DFT results

formula  space group  system  lab value  functional  remark  result
SrZn2O3  Immm  -4.5% biaxial strain in the (001) plane, other dimensions held  -  MS1  -  E<sub>strained</sub> − E<sub>unstrained</sub> 45.74 meV/atom; mean in-plane stress (negative in compression) -14.47 GPa
Rb2Li2CaZnSe4  C222  -  -  r2SCAN+D3(BJ)-ATM  without LO-TO splitting  top zone-centre optical mode 407 cm-1
SrMgPd<sub>6</sub>  P4/mmm  -  -  SCAN  doubtful: it includes the strain energy of another functional's geometry  enthalpy of formation -0.42 eV atom⁻¹
cubic CsK<sub>2</sub>Sb  -  under biaxial strain of -2% in the (001) plane  -  DFT-r2SCAN  -  volume per atom 39.5 A^3/atom
Ag  -  +0.8% uniaxial deformation along [111]  unstrained Ag (Fm-3m): plasma energy 8.9 eV (Drude fit to optical data), plasma energy 9 eV (approximate, Drude plasma energy), plasma energy 9.02 eV (Drude fit to optical data)  v2-sregTM  -  electronic DOS in a window of about ±0.2 eV centered on the Fermi energy 0.270 states/eV per atom; mean carrier speed at the Fermi energy 14.00 10⁵ m/s; ħω_p (directional average) 9.045 eV; intraband plasma energy for polarisation parallel to the basal plane 9.059 eV; bare c-axis plasma frequency ω<sub>p</sub>,c 9.019 eV; mean ρ<sub>0</sub> × λ over crystal directions 8.584 10⁻¹⁶ Ω m²
ordered Hg<sub>0.5</sub>Cd<sub>0.5</sub>Se<sub>0.75</sub>Te<sub>0.25</sub>  P-4m2  -  -  B1WC  -  calculated lowest direct bandgap 0.376 eV
ordered Mg<sub>0.2</sub>Zn<sub>0.8</sub>Se<sub>0.2</sub>Te<sub>0.8</sub>  R3m  2 GPa  -  OFR2  -  volume per atom 26.7 A^3/atom
LaIr<sub>2</sub>B<sub>2</sub>N  I4/mmm  -  -  DFT-PBEsol  -  volume per atom 12.6 A^3/atom
YSi2  P6/mmm  +3.6% uniaxial strain along [1-100]  -  DFT-HSE06  -  electronic DOS in a window of about ±0.2 eV centered on the Fermi energy 0.459 states/eV per atom; mean carrier speed at the Fermi energy 7.350 10⁵ m/s; uniaxial stress σ (positive in tension) -3.913 GPa
Ti2VMo9  Immm  -  -  DFT-HSE06  -  electronic DOS in a window of about ±0.4 eV centered on the Fermi energy 0.560 states/eV per atom; maximum zone-centre vibrational frequency of the computational cell 313.9 cm-1; E<sub>mix</sub> (ref. VMo<sub>3</sub> and TiMo<sub>3</sub>, both Fm-3m) -5.808 meV/atom
Ag<sub>2</sub>HgGeS<sub>4</sub>  I-42m  -  -  DFT-HSE06  -  enthalpy of formation -0.31 eV atom⁻¹
Ni<sub>3</sub>S  Cmcm  under biaxial strain of +4.5% in the (001) plane  -  PET-OMat-S (machine-learned potential)  -  minimum optical phonon frequency ω<sub>min</sub> at the Γ point (imaginary modes negative) 73.22 cm-1
Ti<sub>3</sub>Ir<sub>2</sub>Ga<sub>3</sub>  P-62m  -  -  DFT-r2SCAN  -  volume per atom 15.7 A^3/atom
palmierite-type Ba3Nb2O8  R-3m  -  -  DFT-HSE06  -  calculated energy band gap 6.16 eV
Rb<sub>2</sub>NaInICl<sub>3</sub>  Pm  -  -  PET-MAD-S 1.6 (machine-learned potential)  -  polycrystalline shear modulus in the Voigt-Reuss-Hill approximation 6.49 GPa; aggregate Young's modulus Y (VRH) 16.83 GPa; maximum zone-centre vibrational frequency of the computational cell 187.3 cm-1; Hill-averaged Poisson ratio 0.296; polycrystalline P-wave velocity 2.649 km s⁻¹; polycrystalline shear wave velocity 1.426 km s⁻¹
Ti<sub>2</sub>VSi<sub>3</sub>  Amm2  under biaxial strain of +0.8% in the (100) plane  -  DFT-r2SCAN  -  electronic DOS in a window of about ±0.2 eV centered on the Fermi energy 0.578 states/eV per atom; E<sub>strained</sub> − E<sub>unstrained</sub> 1.113 meV/atom; mean in-plane stress (negative in compression) 1.472 GPa